Computed values

tetragonal MoPt3 (P4/mmm)
functional: r²SCAN
electronic DOS in a window of about ±0.2 eV centered on the Fermi energy: 0.762 states/eV per atom
mean Fermi speed: 5.400 10⁵ m/s
orientationally averaged unscreened plasma frequency: 7.086 eV
in-plane Drude plasma frequency: 7.800 eV
Drude ħω_p (c-axis component): 5.382 eV
direction-averaged ρλ: 6.478 10⁻¹⁶ Ω m²

Ti3Mo5 (P4mm)
functional: r²SCAN
ρ_calc: 8.132 g/cc
average nearest-neighbor distance: 2.689 angstrom
length of lattice vector a: 3.160 angstrom
unit-cell edge length c: 12.74 angstrom
mean distance between the Ti site and its first-shell neighbors: 2.918 angstrom

tetragonal Ga2GeS (I-42d)
functional: r²SCAN
hole effective mass (harmonic mean over directions): 0.262 m_0

PtSnS2Se (C2/m)
functional: AM05
remark: doubtful: it includes the strain energy of another functional's geometry
formation enthalpy: -0.28 eV per atom

hexagonal CuAlS2 (P63/mmc), ε_[11-20] = -1.2%, uniaxial
functional: LDA (VWN)
calculated E_g (direct): 1.455 eV
lab value: unstrained CuAlS2 (I-42d): band gap = 3.49 eV (300 K, optical)

cubic Sc3AlN4 (Pm-3m), pressure: 8 GPa
functional: HSE06
calculated energy band gap: 1.38 eV

2H-NbSe2 (P63/mmc)
functional: r2SCAN+rVV10
ρ_calc: 6.175 g/cc
average nearest-neighbor distance: 2.601 angstrom
length of lattice vector a: 3.464 angstrom
unit-cell edge length c: 12.98 angstrom
mean distance d_avg of the 6 nearest atoms from the Nb site: 2.601 angstrom
lab value: density = 6.3 g/cm³ (2H), a = 3.44 Å

tetragonal Pb3HfTi2O9 (P4mm)
functional: mBEEF
remark: doubtful: it relaxed to a cell whose proportions differ from the given one's by over 8%
effective mass of electrons: 1.08 m_0

orthorhombic NbAu (Cmme)
functional: SG4
electronic DOS in a window of about ±0.2 eV centered on the Fermi energy: 0.617 states/eV per atom
mean Fermi speed: 5.250 10⁵ m/s

cubic TlPN2 (Fd-3m)
functional: rVV10
remark: doubtful
hole effective mass (harmonic mean over directions): 0.775 m_0

orthorhombic Nb2Ru3Al (Cmmm)
functional: r2SCAN+SOC
average volume per atom: 15.0 Å³ per atom

tetragonal ZrPd3 (I4/mmm)
functional: HSE06
electronic DOS in a window of about ±0.2 eV centered on the Fermi energy: 0.276 states/eV per atom
mean Fermi speed: 6.751 10⁵ m/s
modulus of rigidity (Hill average): 74.09 GPa
VRH Young's modulus: 195.4 GPa
elastic stiffness coefficient c11: 238.1 GPa
elastic stiffness coefficient c12: 154.6 GPa

monoclinic Ag2In2Te3Se (C2)
functional: OFR2
AgInTe2–AgInSe2 mixing energy (I-42d endmembers as reference): 5.759 meV/atom

rhombohedral Pb8SSe3Te4 (R-3m)
functional: LDA
remark: doubtful: it includes the strain energy of another functional's geometry
formation enthalpy: -0.42 eV per atom

monoclinic In3GaP3As (Cm), under biaxial strain of -2.4% in the (001) plane
functional: PET-MAD-S 1.6 (machine-learned potential)
remark: without LO-TO splitting
ω_max(Γ): 363 cm-1

trigonal ScInGaN3 (P3m1), ε_[0001] = +0.75%, uniaxial
functional: r²SCAN
average volume per atom: 11.2 Å³ per atom